Computed values

[PBEsol] 4H-carborundum: fixed-lattice dE_g/dT near 300 K = -0.215 meV/K, clamped-ion dielectric permittivity within GGA-PBEsol = 7.2, static dielectric permittivity εs from the PBEsol functional = 10.6, mean polar-mode phonon energy ħω from DFT-PBEsol = 118 meV; vs expt.: electronic permittivity 6.78 (4-layer polytype, along c, fit to measured refractive indices), static permittivity 10 (4H, 298 K, undoped)